{"formula": "Pt3Si3BC", "sg": "Amm2", "xc": "DFT-PBE", "remark": "doubtful", "density of states within about 0.2 eV of the Fermi level [states/eV per atom]": 0.453}
{"formula": "TaLiO3", "sg": "C2/c", "xc": "DFT-PBE", "electron effective mass [m_e]": 2.50}
{"formula": "TiMg2GeO6", "sg": "R3", "case": "-2.4% biaxial strain in the (10-10) plane", "xc": "DFT-PBE", "remark": "doubtful", "hole mass (harmonic mean over directions) [m_e]": 1.473}
{"formula": "In2TeSe", "case": "freestanding sheet", "xc": "PET-OMAD-S (machine-learned potential)", "mean in-plane Young's modulus of the sheet [N/m]": 41.02}
{"formula": "Al7InN8", "sg": "Cm", "case": "+1.6% uniaxial strain along [100]", "xc": "PET-OMat-S (machine-learned potential)", "volume [Å³/atom]": 11.3}
{"formula": "CrInBr3", "sg": "P2_1/c", "xc": "DFT-PBEsol", "remark": "doubtful: the gap is so narrow that the bands may be inverted", "hole mass (harmonic mean over directions) [m_e]": 1.257}
{"formula": "AuCuIn2", "sg": "P-3m1", "xc": "PET-OMat-S (machine-learned potential)", "remark": "without LO-TO splitting", "highest zone-center phonon [cm-1]": 198}
{"formula": "MoWSe2Te2", "sg": "P-6m2", "xc": "DFT (LDA)", "hole mass (harmonic mean over directions) [m_e]": 0.586}
{"formula": "Cd3S2Te", "sg": "P3m1", "case": "-3% biaxial strain in the (0001) plane, other dimensions held", "xc": "CHGNet 0.3.0 (machine-learned potential)", "energy relative to the unstrained cell [meV/atom]": 16.07, "mean in-plane stress, positive in tension [GPa]": -3.059}
{"formula": "VTi2Hf2N5", "sg": "R-3m", "case": "-4.5% uniaxial strain along [11-20], other dimensions held", "xc": "DFT-PBE", "mean distance to the nearest neighbour [Å]": 2.114, "shortest distance from N to its first shell of neighbours [Å]": 2.063, "longest distance from N to its first shell of neighbours [Å]": 2.230}
{"formula": "wurtzite AlSb", "case": "-0.75% biaxial strain in the (10-10) plane", "xc": "DFT (LDA)", "volume [Å³/atom]": 28.1, "experimental value": "unstrained AlSb (F-43m): volume = 28.86 Å³/atom (diffraction)"}
{"formula": "AlBN2", "sg": "P3m1", "xc": "rev-vdW-DF2", "lattice constant a [Å]": 2.796, "lattice constant c [Å]": 9.435, "density [g/cm³]": 3.422, "mean distance to the nearest neighbour [Å]": 1.711}
{"formula": "Pt3Al", "sg": "Pm-3m", "xc": "DFT (LDA)", "volume [Å³/atom]": 14.3}
{"formula": "BeTa2", "sg": "I4/mcm", "xc": "DFT-PBEsol", "volume [Å³/atom]": 14.5}
{"formula": "In3NAsSb", "sg": "P3m1", "case": "at 0.5 GPa", "xc": "DFT-PBEsol", "change in volume [%]": -0.862}
{"formula": "wurtzite GaN", "sg": "P6_3mc", "case": "on the lattice of AlN", "xc": "GW (G0W0 from LDA)", "computed band gap [eV]": 3.93, "experimental value": "unstrained GaN (hexagonal, P63mc): band gap = 3.5 eV (0 K)"}
{"formula": "TaNb5C6", "sg": "P-6", "case": "on the lattice of TaNb5N6", "xc": "SCAN", "density of states within about 0.4 eV of the Fermi level [states/eV per atom]": 0.537}
{"formula": "simple cubic Ge", "sg": "Pm-3m", "xc": "DFT-PBEsol", "volume [Å³/atom]": 19.0, "experimental value": "Ge (Fd-3m): volume = 22.64 Å³/atom (298 K, diffraction)"}
{"formula": "Fe2AsI", "case": "freestanding sheet", "xc": "rSCAN", "computed band gap [eV]": 0.00}
{"formula": "LiSi", "sg": "Fd-3m", "xc": "DFT-PBEsol", "remark": "doubtful", "mean distance to the nearest neighbour [Å]": 2.672}
{"formula": "ZrSiC2", "sg": "P6_3mc", "xc": "PET-OMAD-S (machine-learned potential)", "volume [Å³/atom]": 13.2}
{"formula": "GaIn3Cu4O8", "sg": "P2/m", "xc": "DFT-PBE", "remark": "doubtful: it includes the strain energy of another functional's geometry", "formation energy [eV/atom]": -1.09}
{"formula": "CoIr3O6", "sg": "Cmmm", "xc": "DFT (r2SCAN)", "largest spin moment on one atom [μB]": 2.650}
{"formula": "tetragonal HfO2", "case": "+1.5% uniaxial strain along [100]", "xc": "PET-OMAD-S (machine-learned potential)", "energy relative to the unstrained cell [meV/atom]": 1.792, "uniaxial stress, positive in tension [GPa]": 3.566}
{"formula": "Al4Ni3Co", "sg": "R-3m", "xc": "DFT-PBEsol", "density of states within about 0.2 eV of the Fermi level [states/eV per atom]": 0.487}
{"formula": "Mg3F2Br4", "sg": "I4/mmm", "xc": "HSE06@PBE", "computed smallest direct gap [eV]": 4.533}
{"formula": "Zr2SeTe3", "sg": "P3m1", "case": "at 6 GPa", "xc": "hybrid DFT (HSE06)", "computed band gap [eV]": 0.00}
{"formula": "AlB3N4", "sg": "Imm2", "xc": "HSE06@PBE", "computed band gap [eV]": 3.92}
{"formula": "ZrHfSr2O6", "sg": "P2_1/c", "case": "+2.4% biaxial strain in the (001) plane", "xc": "DFT (r2SCAN)", "volume [Å³/atom]": 14.2}
{"formula": "Al9CuAgIr", "sg": "P4mm", "case": "+1.5% biaxial strain in the (001) plane", "xc": "DFT-PBE", "remark": "doubtful", "energy relative to the unstrained cell [meV/atom]": 3.340}
{"formula": "orthorhombic Ca2Si", "case": "-3% uniaxial strain along [010], other dimensions held", "xc": "DFT (r2SCAN)", "computed band gap [eV]": 0.66, "experimental value": "unstrained Ca2Si (Pnma): band gap = 0.9 eV (298 K)"}
{"formula": "Pb2W", "sg": "P6_222", "case": "+2% biaxial strain in the (0001) plane", "xc": "DFT-PBEsol", "volume [Å³/atom]": 22.2}